First-principles data

* gadolinium pyrosilicate (No. 12), -0.75% (100) biaxial strain: MACE-MPA-0 (machine-learned potential) atomic volume 13.7 A^3/atom [experimental value: unstrained Gd2Si2O7 (P-1): volume 12.29 Å³/atom (diffraction)]
* ZnAg₂SiSe₂S₂ (No. 5): r²SCAN+D3(BJ)-ATM atomic volume 22.0 A^3/atom